Simulation summary

Experimentally, SiO2 (P42/mnm) has a volume of 7.75 Å³/atom (diffraction).
Q: What does PET-OMat-S (machine-learned potential) give for rutile-type silica?
A: The volume is 8 Å³/atom.

Q: What does DFT (PBE) give for the (010) surface plane of potassium cadmium trichloride (KCdCl3) (Pnma) (6.1 Å film)?
A: The electron affinity χ is 3.6 eV.

Task: estimate the PET-MAD-S 1.6 (machine-learned potential) result for ordered Hf0.5Zr0.5Si(010) surface (Pmc2_1) (10.6 Å film).
Answer: surface energy per unit area 2.3 J/m2

Task: estimate the DFT (PBEsol) result for the neutral point defect v(Ru) in marcasite-type ruthenium diantimonide (24-atom cell).
Answer: theoretical ε(lowest unoccupied) − ε(highest occupied) 0.000 eV

Task: estimate the PBE+D3(BJ) result for a 2D sheet of ordered MoS1.5Se0.5 (Pmn2_1) (1 layer) (remark: doubtful).
Answer: ionisation energy 5.9 eV

Task: estimate the DFT (PBE) result for ZnTeO4(100) surface (Pnma) (4.9 Å film).
Answer: theoretical band gap 0.0 eV

Q: What does optB88-vdW give for the point defect Mo(W) (site 4 of 4) in ordered WS0.75Se1.25 (P3m1) (1 in 12)?
A: The theoretical maximum gap around the Fermi energy is 0.710 eV and the theoretical ε(lowest unoccupied) − ε(highest occupied) is 0.710 eV.

Task: estimate the DFT (r2SCAN) result for the neutral point defect v(Na) in Na2LiRh3O6 (C2/m) (36-atom cell).
Answer: total magnetization of the cell 1 μB and largest local spin magnetic moment μ_spin 0.084 μB

Task: estimate the DFT (r2SCAN) result for the (010) surface of Al2B2N3P (Cm) (4.0 Å film) (remark: doubtful: it includes the strain energy of another functional's geometry).
Answer: surface energy per unit area 1.3 J/m2

Q: What does PET-OMat-S (machine-learned potential) give for a neutral Cd vacancy in MgCdTe2 (P3m1) (36-atom cell, from the pure elements)?
A: The defect formation enthalpy ΔHf is 2.3 eV.

Experiment gives FeCoNi (Fm-3m) a shear modulus of 60 GPa (polycrystal), a Young's modulus of 162 GPa (polycrystal) and a Poisson's ratio of 0.35 (polycrystal).
Q: What does EAM (force field) give for FeCoNi (Imm2)?
A: The Hill shear modulus is 53.89 GPa, the modulus of elasticity (Hill average) is 144.9 GPa, the Poisson's ratio (Hill) is 0.344, the aggregate compressional wave velocity VP is 5.146 km/s, the polycrystalline transverse sound velocity is 2.507 km/s and the Debye temperature from elastic constants is 374.8 K.

Q: What does SCAN give for Sn substituting for Sb (site 1 of 2) in GaAl4As3Sb2 (Cm) (1 in 6) (remark: doubtful)?
A: The total magnetization of the cell is 0.428 μB and the largest local spin magnetic moment μ_spin is 0.096 μB.

Q: What does DFT (PBE) give for ordered Mg0.5Zn0.5O(11-20) surface (P3m1) (6.5 Å film)?
A: The electron affinity χ is 3.3 eV.

Task: estimate the DFT (r2SCAN) result for the neutral point defect v(La) (site 2 of 2) in ordered LaTa0.5Nb0.5O4 (P2) (24-atom cell).
Answer: total magnetization of the cell 3 μB and largest local spin magnetic moment μ_spin 0.526 μB

Q: What does RPBE give for the neutral point defect Si(Co) in IrCoSi2 (P2_1) (32-atom cell, from the pure elements) (remark: doubtful: it includes the strain energy of another functional's geometry)?
A: The defect formation enthalpy ΔHf is 4.0 eV.

Task: estimate the DFT (PBEsol) result for L10 CoPt(110) surface (P4/mmm) (7.5 Å film).
Answer: magnetic moment per atom 1.2 μB per atom

Task: estimate the LAK result for ordered In0.5GaAl0.5O3 (Cm).
Answer: theoretical band gap 3.0 eV

Task: estimate the r2SCAN+rVV10 result for the (001) surface plane of ruthenium ditelluride (RuTe2) (Pa-3) (12.8 Å film) (remark: doubtful: it includes the strain energy of another functional's geometry).
Answer: surface energy per unit area 1.1 J/m2

Q: What does SCAN give for the neutral point defect v(Si) in ZrBeSi (Cmcm) (under +0.75% of biaxial strain in the (10-10) plane (on the ordered crystal's own axes), 24-atom cell, from the pure elements) (remark: doubtful: it includes the strain energy of another functional's geometry)?
A: The defect formation enthalpy ΔHf is 3.7 eV.

Task: estimate the DFT (PBE) result for the point defect Sn(Ta) in ordered LiTa0.5Nb0.5O3 (R-3) (1 in 4).
Answer: total magnetization of the cell 0.943 μB and largest local spin magnetic moment μ_spin 0.060 μB

Q: What does DFT (r2SCAN) give for Sn substituting for Ge in Pd4GeSi3 (R3) (1 in 4)?
A: The electronic density of states near the Fermi level (within about 0.4 eV) is 0.353 states/eV per atom.

Q: What does DFT (PBEsol) give for ScVSi4(110) surface (F222) (6.2 Å film)?
A: The electronic density of states near the Fermi level (within about 0.2 eV) is 0.706 states/eV per atom.

Task: estimate the DFT (r2SCAN) result for a neutral Cl vacancy in K2PdCl4 (P4/mmm) (28-atom cell).
Answer: avg. 1NN radial relaxation around the defect (+ outward, − inward) 0.105 Å and maximum host-atom displacement 0.233 Å

Task: estimate the DFT (PBE) result for the neutral point defect v(Ga) in AlGa2As3 (I-4m2) (54-atom cell) (remark: doubtful: the moment doesn't fit the electron count, so bands are partly filled on this k-mesh).
Answer: total magnetization of the cell 1.25 μB and largest local spin magnetic moment μ_spin 0.103 μB